| Formula | Space group | Case | Theory | Remark | Result | measured |
|---|---|---|---|---|---|---|
| Sr2AuP | Fm-3m | - | r²SCAN | - | conduction-band effective mass 0.17 m_e | - |
| ZnHg3S4 | Amm2 | - | vdW-DF3-opt2 | - | volume per atom 26 Å^3/atom | - |
| Ca2HgF6 | Immm | under biaxial strain of -1.2% in the (001) plane | LDA | - | energy relative to the unstrained structure 1.877 meV per atom; mean in-plane stress (negative in compression) -1.939 GPa | - |
| PbBrI | P21/m | -2% biaxial strain in the (100) plane | rVV10 | without LO-TO splitting | ω_max(Γ) 123 cm-1 | - |
| Au5Cu | P4/mmm | - | r²SCAN+SOC | - | mean density of states in a window of roughly ±0.2 eV centred on EF 0.303 states/eV per atom | - |
| Ti2NiAl8 | P4/mmm | - | HSEsol | - | volume per atom 15 Å^3/atom | - |
| Ag2InAlTe2Se2 | P1 | - | MACE-MPA-0 (machine-learned potential) | - | enthalpy of formation -0.4 eV per atom | - |
| ZnAl2O4 spinel | Fd-3m | under uniaxial strain of -2.25% in the [110] direction | WC | - | volume per atom 9 Å^3/atom | unstrained ZnAl2O4 (Fd-3m): volume 9.46 Å³/atom (diffraction) |
| ZrHf3CN3 | Amm2 | - | GGA-PBEsol | - | min. optical phonon freq. at Γ (imag. as negative) 114.9 cm-1; λe-ph 0.524; conduction-electron mean free path at room temperature 7.766 nm | - |
| PbRhF6 | R-3 | - | r²SCAN | - | volume per atom 15 Å^3/atom | - |
| BaSrCrTaO6 | F-43m | at 2 GPa | PBEsol+U | not the ground state | maximum local spin moment 2.693 μ_B | - |
| NiAs-type NbS | - | under uniaxial strain of -1% in the [1-100] direction | LDA | - | min. optical phonon freq. at Γ (imag. as negative) 156.0 cm-1 | - |
| SnGe4C | I-4m2 | - | WC | - | volume per atom 21 Å^3/atom | - |
| K2CaGeO4 | I-4 | - | r²SCAN+D3(BJ) | - | calculated band-gap energy 4.2 eV | - |
| LaCuO2 | P6_3/mmc | under biaxial strain of +1% in the (0001) plane | r²SCAN | - | calculated band-gap energy 2.7 eV | - |
| Sr2Mg2Ag2Si3Ge | C2 | - | r²SCAN | - | min. optical phonon freq. at Γ (imag. as negative) 80.02 cm-1 | - |
| Li7O2I3 | I4/mmm | - | MACE-MPA-0 (machine-learned potential) | - | enthalpy of formation -1.6 eV per atom | - |
| LaCu4Ag2 | I4/mmm | - | vdW-DF-C09 | - | volume per atom 16 Å^3/atom | - |
| FeRu3 | C2/m | - | LDA | not the ground state; doubtful: it includes the strain energy of another functional's geometry | enthalpy of formation 0.2 eV per atom | - |
| MgCd2ZnSO3 | Pm | under uniaxial strain of +1.6% in the [010] direction | HSE12s | - | calculated smallest direct gap 2.010 eV; energy relative to the unstrained structure 1.128 meV per atom; uniaxial normal stress (compression negative) 1.439 GPa | - |
| Ce2O2S | P-3m1 | - | SOGGA | - | mean density of states in a window of roughly ±0.2 eV centred on EF 2.038 states/eV per atom; spin polarization around the Fermi energy 77.90 %; maximum local spin moment 0.826 μ_B | - |
| YScP2 | R-3m | - | rSCAN | doubtful: it includes the strain energy of another functional's geometry | enthalpy of formation -1.8 eV per atom | - |
| Zr4Pd4Li3Ag | Imm2 | - | PET-OMat-S (machine-learned potential) | - | VRH shear modulus G 30.98 GPa; isotropic Young's modulus in the Voigt–Reuss–Hill (VRH) scheme 83.24 GPa; maximum phonon frequency at Γ (simulation cell) 450.9 cm-1; Poisson's ratio (Hill) 0.343; longitudinal sound velocity vl (polycrystalline) 4.238 km s⁻¹; shear sound speed (polycrystalline) 2.070 km s⁻¹ | - |
| ScIr2Ga | Fm-3m | - | SevenNet-l3i5 (machine-learned potential) | without LO-TO splitting | ω_max(Γ) 226 cm-1 | - |